Calculated properties

DFT (PBE) gives InGaP2 (P3m1) (+4.5% biaxial strain in the (0001) plane) (remark: without LO-TO splitting) a highest Γ-point phonon frequency of 338 1/cm. In experiments on unstrained InGaP2 (alloy, F-43m), the highest zone-centre phonon is 372 cm⁻¹ (infrared transmission).
RPBE predicts that tetragonal MoGeSi (I4mm) ((001) biaxial strain, ε = +2%) (remark: doubtful) has a density of states within about 0.2 eV of the Fermi energy of 0.119 states/eV per atom.
PET-OMAD-S (machine-learned potential) gives cubic Au₃As (Pm3̄m) a longitudinal sound velocity v_l (polycrystalline) of 2.941 km/s, a speed of sound (shear waves, polycrystal) of 0.628 km/s and a Debye characteristic temperature from elastic data of 82.46 K.
PBE+D3(BJ) gives trigonal Hf₃S₄Se₂ (P3̄m1) a m_e* of 0.53 m_0.
DFT (r2SCAN) gives Al2GaSbAs2 (Immm) (at 2 GPa) a density of states within about 0.2 eV of the Fermi energy of 0.348 states/eV per atom.
DFT (PBEsol) gives monoclinic ordered Ba₀.₅Sr₀.₅TiO₃ (Pm) (P = 1.5 GPa) a m_e* of 0.63 m_0.
r2SCAN+rVV10 predicts that trigonal ScGe₂SbTe₅ (P3m1) has a m_e* of 0.40 m_0.
revPBE gives rhombohedral ordered RuGe₀.₂₅Si₀.₇₅ (R3) (-0.75% strain applied along the [0001] axis) a calculated electronic band gap of 0.18 eV.
PET-MAD-S 1.6 (machine-learned potential) predicts that tetragonal AgCuIn₄ (I422) has a Hill-averaged shear modulus G_H of 14.06 GPa, an E_VRH of 39.13 GPa, an elastic stiffness coefficient c11 of 84.92 GPa, an elastic stiffness coefficient c12 of 45.77 GPa, an elastic stiffness coefficient c13 of 47.98 GPa and an elastic stiffness coefficient c33 of 89.51 GPa.
DFT (PBEsol) gives cubic cesium hexafluorosilicate (Cs₂SiF₆) (Fm3̄m) (-2% strain applied along the [111] axis) (remark: without LO-TO splitting) a highest Γ-point phonon frequency of 703 1/cm. Measurements on unstrained Cs2SiF6 (Fm-3m) find a highest zone-centre phonon of 723 cm⁻¹ (powder, infrared absorption in Nujol mull).
DFT (PBE) gives rhombohedral ordered GaP₀.₆As₀.₄ (R3m) (-3% strain applied along the [11̄00] axis) a directionally averaged hole effective mass (harmonic mean) of 0.152 m_0, a strain energy of 7.762 meV atom⁻¹ and an axial stress under uniaxial loading (tensile positive) of -3.671 GPa.
DFT-LDA gives a freestanding sheet of SnPtS₄ (+2% in-plane biaxial strain) a calculated electronic band gap of 1.21 eV.
Stillinger-Weber (force field) gives trigonal zinc sulfide (ZnS) (P3m1) (-2.4% strain applied along the [0001] axis) a V/N of 19.7 Å³/atom. Measurements on unstrained ZnS (16-layer polytype, P63mc) find a volume of 19.78 Å³/atom (diffraction).
DFT (r2SCAN) gives cubic Ca₃Au₈ (Im3̄m) a heat of formation of -0.54 eV atom⁻¹.
PBE+U predicts that hexagonal Gd₉Nb₄As (P6₃/mmc) has a heat of formation of -0.07 eV atom⁻¹.
PET-OMat-S (machine-learned potential) gives ReBC (P63mc) a heat of formation of 0.21 eV atom⁻¹.